Calculated properties

Task: estimate the r²SCAN+rVV10 result for Pb2TiO5 [P1].
Answer: volume per atom 13.0 A^3/atom

Task: estimate the r²SCAN+rVV10 result for Sc₄As₂S₃ [I4/mmm, no. 139].
Answer: computed energy band gap 0.00 eV

Q: What does r²SCAN give for Fe₄Co₃NiSi₁₆ [P4/mmm, no. 123]?
A: The ρ_calc is 4.95 g/cm³, the decomposition energy (negative if stable) is 102 meV per atom, the cohesion energy is 4.92 eV per atom and the density of states at the Fermi level is 0.55 per eV per atom.

Task: estimate the r²SCAN result for LiAlCl₄ [I4̄, no. 82].
Answer: ρ_calc 1.81 g/cm³, decomposition energy (negative if stable) -30 meV per atom and cohesion energy 3.63 eV per atom

Task: estimate the r²SCAN+rVV10 result for MgIrAs2Se6 [P21].
Answer: ρ_calc 6.01 g/cm³, decomposition energy (negative if stable) 67 meV per atom and cohesion energy 3.63 eV per atom

Q: What does r²SCAN give for TiPd₄Cu₃ [Im3̄m, no. 229]?
A: The computed energy band gap is 0.00 eV.

Q: What does GGA-PBEsol give for VPd5Se [P4/mmm]?
A: The ρ_calc is 10.13 g/cm³, the decomposition energy (negative if stable) is 90 meV per atom and the density of states at the Fermi level is 0.93 per eV per atom.

Task: estimate the r²SCAN result for Zr₂Mn₃Be₁₄ [R3̄m, no. 166].
Answer: net magnetic moment μ 0.00 μB/atom

Task: estimate the r²SCAN+U result for W₂O₅ [C2/c, no. 15].
Answer: computed energy band gap 0.85 eV

Q: What does the learned potential PET-MAD, at its own relaxed structure and not DFT's give for Pt₂As [P6₃/mmc, no. 194]?
A: The equilibrium volume predicted by a machine-learned interatomic potential is 17.17 A^3/atom, the MLFF-predicted E_form after MLFF relaxation is -0.152 eV per atom and the ΔE_MLIP vs. competing phases (all phases MLIP-relaxed) is 171 meV per atom.

Task: estimate the r²SCAN result for SrMo₂O₅ [R3m, no. 160].
Answer: largest site-resolved magnetic moment 1.00 μ_B, spontaneous magnetization 0.00 T and magnitude of the spin polarisation P at the Fermi energy 0.00 %

Task: estimate the GW (G₀W₀@HSE06) result for Fr8Te3 [Pm-3m] (start: HSE06).
Answer: computed energy band gap 0.35 eV

Q: What does the RPA on formation and cohesion (on r²SCAN's orbitals) give for LiLa3HfTiO9 [P1] (remark: from hcp Ti)?
A: The E_f (RPA) is -3.52 eV per atom.

Task: estimate the r²SCAN result for orthorhombic SiS₂(010) [Ibam, no. 72].
Answer: surface energy γ 0.03 J/m^2

Q: What does r²SCAN give for La12Fe6Sn [Im-3]?
A: The ρ_calc is 6.41 g/cm³, the decomposition energy (negative if stable) is 153 meV per atom, the cohesion energy is 4.09 eV per atom and the density of states at the Fermi level is 0.95 per eV per atom.

Q: What does HSE06+D3 give for NdTiTe₃ [Pnma, no. 62] (remark: 4f moments left out; the magnetic order is undecided)?
A: The largest site-resolved magnetic moment is 0.87 μ_B, the spontaneous magnetization is 0.10 T and the FM stabilisation energy against the most favourable competing order is 5 meV per magnetic atom.

Q: What does r²SCAN give for YScV₂Ge₂ [I4mm, no. 107]?
A: The formation enthalpy is -0.68 eV per atom.

Task: estimate the r²SCAN result for YFeC2 [Amm2].
Answer: formation enthalpy -0.28 eV per atom

Task: estimate the r²SCAN result for ScTi3Mn8 [Cm].
Answer: volume per atom 14.8 A^3/atom

Task: estimate the r²SCAN, at 300 K with vibrations result for hexagonal ReB₂.
Answer: mean atomic volume at room temperature (r²SCAN, lattice vibrations included) 9.15 A^3/atom
Measurements on it find a volume of 9.08 Å³/atom (diffraction).

Task: estimate the r²SCAN result for Ti₃Nb₂Mn₅ [P4/nmm, no. 129].
Answer: largest site-resolved magnetic moment 1.64 μ_B, spontaneous magnetization 0.18 T and magnitude of the spin polarisation P at the Fermi energy 62 %

Task: estimate the r²SCAN+U result for CrSbO₄ [P2₁2₁2, no. 18].
Answer: volume per atom 10.6 A^3/atom

Task: estimate the r²SCAN result for SrYO₂ [C2/m, no. 12].
Answer: formation enthalpy -3.10 eV per atom

Task: estimate the r²SCAN+rVV10 result for the (01-14) surface of Y3Zr2N4 [P-3m1].
Answer: E_vac − E_F 2.36 eV